Simulation summary

crystal	space group	case	theory	remark	volume [Å3/atom]	experiment
PdCuPtSn	F-43m	-	PBE	-	16.0	-
ZrN	P63/mmc	-	MACE-MPA-0 (machine-learned potential)	-	12.6	ZrN (Fm-3m): volume 11.99 Å³/atom (diffraction)
HfTa2C3	Immm	biaxial ε∥ = -1%, (001) plane	r2SCAN	-	11.3	-
YGaN2	R-3m	-	PBEsol	-	11.8	-
Li8TiO6	R-3	-	PBE	-	8.4	-
HfPb5C3Ge3	P3m1	at 8 GPa	PET-OMAD-S (machine-learned potential)	-	20.1	-
AlB2N3	Fmm2	under an applied pressure of 3 GPa	rVV10	-	9.8	-
LuCu6Al6	Immm	biaxial ε∥ = -1.6%, (001) plane	PBE	-	14.3	-
Rb2AgTaS4	Fddd	-	PBE	-	31.5	volume 29.64 Å³/atom (diffraction)
Ca3Mg	Fm-3m	-	PBE	-	35.9	-
RuTiCN	P3m1	-	SevenNet-l3i5 (machine-learned potential)	-	10.3	-
alpha-BiFeO3	-	-	PBE	not the ground state	12.4	volume 12.46 Å³/atom (298 K, diffraction)
h-BN	-	-1.6% strain applied along the [11-20] axis	GFN1-xTB (tight binding)	-	9.1	unstrained BN (P63/mmc): volume 9.04 Å³/atom (diffraction)
Li2GaAlO4	C2/m	-	PBEsol	-	8.5	-
Nb2CN	R-3m	biaxial ε∥ = -1.5%, (10-10) plane	PET-OMat-S (machine-learned potential)	-	11.1	-
CdHgSTe	Pmm2	biaxial ε∥ = +1%, (001) plane	r2SCAN	-	30.5	-
BaCuVF7	C2	-	PBE+U	-	13.9	-
alpha-WC	-	-	SCAN	-	10.3	volume 10.38 Å³/atom (diffraction)
ZrSe2	Fm-3m	-	PBE+D3(BJ)	-	23.1	-
Ta2O5	Cmmm	biaxial ε∥ = +1%, (100) plane	PET-MAD-S 1.6+D3(BJ) (machine-learned potential)	-	13.9	unstrained Ta2O5 (Pmmm): volume 12.73 Å³/atom (diffraction)
Ga2Al4NSb5	P3m1	-	PET-OMAD-S (machine-learned potential)	-	25.9	-
InGa3PAs3	Pm	-	SevenNet-l3i5 (machine-learned potential)	-	24.4	-
Li13Sn5	P-3m1	-	r2SCAN+D3(BJ)-ATM	-	17.5	volume 18.20 Å³/atom (diffraction)
TaN	P63/mmc	-	LAK	-	11.1	volume 9.89 Å³/atom (diffraction)
AgV3O8	P21/m	-	PBE+U	-	13.2	-
Ge4NF4Cl	Cm	-	LDA	doubtful: it relaxed to a cell whose proportions differ from the given one's by over 8%	16.6	-
CsRbPb2F6	P4/mmm	-	PBEsol	-	21.9	-
HfTiMo2	P2/m	under an applied pressure of 1.5 GPa	r2SCAN	-	16.9	-
HfNbN2	Cm	-	r2SCAN	-	11.2	-
Hf2ZrTiO8	I-42m	-	SevenNet-0 (machine-learned potential)	-	11.2	-
ScIn2GaO6	R3	-	revTPSS	-	11.9	-
TaWCrC	P-3m1	-1.2% uniaxial strain along [0001]	LDA	-	12.5	-